Simulation summary

At the r2SCAN level, μ-phase Ta7Fe6 shows a magnetic moment of 0.00 Bohr magnetons per atom.

At the r2SCAN+rVV10 level, TlCuPuSeS2 in P21/m shows a magnetic moment of 0.69 Bohr magnetons per atom.

At the r2SCAN+rVV10 level, Cs2SrEuSb2 in P-4m2 shows a magnetic moment of 0.00 Bohr magnetons per atom.

According to r2SCAN+U, rhombohedral Ba2La2CoW2O12 in R-3m, rhombohedral has a magnetic moment of 0.16 Bohr magnetons per atom. Experiment gives Ba2La2CoW2O12 (R-3) a saturation moment per atom of 0.1158 μB (powder, 1.8 K, SQUID magnetisation).

According to r2SCAN, monoclinic Gd4N2S3 in C2/m, monoclinic has a magnetic moment of 0.00 Bohr magnetons per atom.

At the r2SCAN level, orthorhombic HfFeB4 in Cmmm, orthorhombic shows a magnetic moment of 0.00 Bohr magnetons per atom.

According to r2SCAN, tetragonal TaMn2Pt3 in P4/mmm, tetragonal has a magnetic moment of 0.00 Bohr magnetons per atom.

At the r2SCAN+rVV10 level, rhombohedral Cs3Be2Br8 in R-3m, rhombohedral shows a magnetic moment of 0.08 Bohr magnetons per atom.

According to r2SCAN+U, trigonal YCrSeO6 in P-31c, trigonal has a magnetic moment of 0.00 Bohr magnetons per atom.

At the r2SCAN+U level, Mn3PaO8 in C2/m shows a magnetic moment of 0.83 Bohr magnetons per atom.

According to r2SCAN, orthorhombic Ca7RhN6 in Ibam, orthorhombic has a magnetic moment of 0.00 Bohr magnetons per atom.

At the r2SCAN+U level, Cd2CoF6 in P42/mnm shows a magnetic moment of 0.00 Bohr magnetons per atom.

At the r2SCAN+U+rVV10 level, monoclinic MnInCl3 in C2/m, monoclinic shows a magnetic moment of 0.00 Bohr magnetons per atom.

According to r2SCAN+rVV10, tetragonal FrEuSb in P4/nmm, tetragonal has a magnetic moment of 2.33 Bohr magnetons per atom.

At the r2SCAN level, Hf2RuGa3 in P63/mmc shows a magnetic moment of 0.10 Bohr magnetons per atom.

According to r2SCAN, Sc2Ni15Cu2 in R-3m has a magnetic moment of 0.36 Bohr magnetons per atom.

According to r2SCAN+U+rVV10, monoclinic TlV2Cl8 in C2/m, monoclinic has a magnetic moment of 0.27 Bohr magnetons per atom.

At the r2SCAN level, orthorhombic CaY2Mg2 in Cmcm, orthorhombic shows a magnetic moment of 0.00 Bohr magnetons per atom.

At the r2SCAN+U level, RbNa2PuF6 in R3 shows a magnetic moment of 0.50 Bohr magnetons per atom.

At the r2SCAN level, monoclinic TlCrAsO6 in C2, monoclinic shows a magnetic moment of 0.22 Bohr magnetons per atom.

According to r2SCAN+U, monoclinic Cs7Ni4F15 in P21/c, monoclinic has a magnetic moment of 0.00 Bohr magnetons per atom.

According to r2SCAN, orthorhombic V3Ni5 in Cmmm, orthorhombic has a magnetic moment of 0.00 Bohr magnetons per atom.

At the r2SCAN level, CeCrP2N6 in C2/c shows a magnetic moment of 0.20 Bohr magnetons per atom.

At the r2SCAN+U level, monoclinic Tl2HgNpBr8 in P2/m, monoclinic shows a magnetic moment of 0.25 Bohr magnetons per atom.